DFT results

When MoPt2 (Immm, No. 71) is calculated with LDA, the atomic volume is 14.6 Å³ per atom. In the lab, MoPt2 (Immm) shows a volume of 14.77 Å³/atom (diffraction).
We ran MACE-MPA-0 (machine-learned potential) on YRuCo2Ga4 (R-3m, No. 166) and found that its atomic volume is 15.8 Å³ per atom.
We ran PBEsol on Ti2MoGe2 (P4/mbm, No. 127) and found that its wavenumber of the lowest-lying optical phonon at the Brillouin zone centre (negative if imaginary) is 101.4 cm-1.
When a (001) thin film of CaInF6 (~13 Å thick, outermost F replaced by Cl) is calculated with HSE06, the work function Φ is 9.19 eV.
When substitutional aluminum on the tungsten site (Al_{W}) in W2B (I4/mcm, No. 140) (1 of 16 replaced) is calculated with r2SCAN, the mean density of states in a window of roughly ±0.4 eV centred on EF is 0.443 states/eV per atom.
We ran r2SCAN on a (0001)-oriented surface of Ni3Sn-type UPt3 (7.4 Å thick) (remark: doubtful: the cell isn't fully relaxed) and found that its total magnetic moment per atom is 0.43 μB per atom.
We ran HSE06 on a (0001)-oriented surface of Cs2CeCl6 (P-3m1, No. 164) (6.0 Å thick) and found that its theoretical energy gap is 3.55 eV.
We ran r2SCAN on a (10-11)-oriented surface of V7W6 (R-3m, No. 166) (4.2 Å thick) and found that its mean density of states in a window of roughly ±0.2 eV centred on EF is 1.393 states/eV per atom.
When Cs2AuP (Cmcm, No. 63) is calculated with HSE06, the ρ is 5.745 g/cc, the mean nearest-neighbor separation is 3.027 Å, the unit-cell edge length a is 10.97 Å, the unit cell dimension b is 7.699 Å, the lattice parameter c is 6.759 Å and the mean nearest-neighbour (NN) distance of phosphorus for a coordination number of 2 is 2.401 Å.
When AuZn (P2_13, No. 198) is calculated with r2SCAN, the mean density of states in a window of roughly ±0.4 eV centred on EF is 0.233 states/eV per atom.
We ran r2SCAN on a neutral iridium vacancy defect (v_{Ir}) in Mg3IrCu2 (P-3m1, No. 164) (supercell size: 48 atoms) (remark: doubtful: the result may have an error that comes from the set-up or the analysis) and found that its mean outward NN displacement Δr around the defect is 0.037 Å.
When a (10-10)-oriented surface of C14 Mg2Lu (15.4 Å thick) is calculated with HSE06, the theoretical energy gap is 0.00 eV.